Simulation summary

Within r²SCAN, C8H4Cr2Se8P2 [Cmce] is found to have a calculated electronic band gap of 1.02 eV. Within HSE06, Ag₂PbMo₂O₈ [No. 166] is found to have a calculated electronic band gap of 3.84 eV. Within HSE06, ordered PbS₀.₂Te₀.₄Se₀.₄ [No. 44] (uniaxial strain ε = +0.5% along [010]) is found to have a calculated electronic band gap of 0.78 eV. Within r²SCAN, Cs₂N₃Br [No. 127] is found to have a calculated electronic band gap of 4.54 eV. Within rev-vdW-DF2, ordered Hf₀.₅Zr₀.₅WSeTe₃ [No. 6] is found to have a calculated electronic band gap of 0.00 eV. Within GW (G₀W₀@r²SCAN), Cd₆S₅Te [No. 146] (uniaxial strain ε = +1% along [1-100]) is found to have a calculated electronic band gap of 1.87 eV. tetragonal YNbO₄ (under 3 GPa pressure) was studied in r²SCAN, where its calculated electronic band gap equals 4.33 eV. In experiments on YNbO4 (monoclinic fergusonite, C2/c) at ambient pressure, the band gap is 4.55 eV (powder, UV-vis diffuse reflectance). HfZr₄Zn [No. 123] (+1.5% isotropic strain within the (100) plane) was studied in rMGGAC, where its calculated electronic band gap equals 0.00 eV. 1T-TiSe₂ (under 0.5 GPa pressure) was studied in PBEsol+DMFT, where its calculated electronic band gap equals 0.00 eV. In experiments on TiSe2 (1T, normal state (1x1x1), P-3m1) at ambient pressure, the band gap is 0.08 eV (300 K, ARPES). TaAg₃ [No. 129] was studied in PBEsol, where its calculated electronic band gap equals 0.00 eV. YSc2SiC [P4/mmm] was studied in HSE06, where its calculated electronic band gap equals 0.00 eV. Within HSE06, ordered Ba₀.₅Sr₀.₅GaCl₅ [No. 44] is found to have a calculated electronic band gap of 3.79 eV. Ba₂SrUO₆ [No. 225] was studied in r²SCAN0, where its calculated electronic band gap equals 5.26 eV. MgSc2SiO6 [P-6m2] was studied in PBEsol, where its calculated electronic band gap equals 2.20 eV. Nb₃Au₂ [No. 139] (uniaxial strain ε = +3% along [001]) was studied in HSE06, where its calculated electronic band gap equals 0.00 eV. Within LDA, La2GeBr2 [R-3m] (on the lattice of La2SnBr2) is found to have a calculated electronic band gap of 0.58 eV.